Computed values

Task: estimate the HSE06 result for the Co-Ag compound Co4Ag3 [I4/mmm, #139] (lattice parameters set to Ir4Ag3 values).
Answer: computed band gap 0.00 eV

Q: What does PBEsol give for the Y-Zr-Rh compound Y2Zr2Rh3 [R-3m, #166] (+1% biaxial strain parallel to (0001), zero out-of-plane strain)?
A: The computed band gap is 0.00 eV.

In the lab, MgLiP (F-43m) shows a band gap of 2.43 eV (optical).
Q: What does HSE06 give for MgLiP (magnesium lithium phosphide) [P4/nmm, #129]?
A: The computed band gap is 0.41 eV.

Task: estimate the HSE06 result for Na3PuO4 (sodium plutonium oxide) [Fmmm, #69] (ε_biax = +2.4% in the (001) plane) (remark: doubtful).
Answer: computed band gap 0.00 eV

Q: What does HSE06 give for Sc2NbVO8 (scandium niobium vanadium oxide) [Amm2, #38]?
A: The computed band gap is 4.80 eV.

Task: estimate the HSE06 result for ordered AlGeTe0.5Se0.5 [P2/m, #10].
Answer: computed band gap 1.52 eV

Q: What does r2SCAN give for ordered NbMnNiAl0.75Ga0.25 [P-43m, #215]?
A: The computed band gap is 0.00 eV.

In experiments on unstrained Tl2GeSe3 (triclinic, P-1), the band gap is 1.7 eV.
Q: What does HSE06 give for Tl2GeSe3 [P-1, #2] (+1.5% biaxial strain parallel to (001), zero out-of-plane strain)?
A: The computed band gap is 1.87 eV.

Task: estimate the r2SCAN result for Co3Sn2Sb (cobalt tin antimonide) [P4/mmm, #123].
Answer: computed band gap 0.00 eV

Q: What does HSE06 give for ordered Hg0.8Zn0.2Se0.2Te0.8 [I-4m2, #119]?
A: The computed band gap is 0.29 eV.

Q: What does r²SCAN+D3(BJ)-ATM give for C10H8N2S [P-1, #2] (at p = 3 GPa)?
A: The computed band gap is 3.00 eV.

Task: estimate the PBEsol result for In4Ga3AlAs8 [P-4m2] (-1.5% uniaxial strain along [110]).
Answer: computed band gap 0.00 eV

Task: estimate the r2SCAN result for CaPdBN [P4/nmm, #129] (+3% biaxial strain parallel to (110), zero out-of-plane strain).
Answer: computed band gap 0.00 eV

Task: estimate the HSE06 result for Sr4Bi2Se (strontium bismuth selenide) [I4/mmm, #139].
Answer: computed band gap 0.59 eV

Task: estimate the HSE06 result for TaAlSi (tantalum aluminum silicide) [P3112, #151].
Answer: computed band gap 0.00 eV

Q: What does LAK give for Ba2AgAl2O6 (barium silver aluminum oxide) [C2/m, #12]?
A: The computed band gap is 0.00 eV.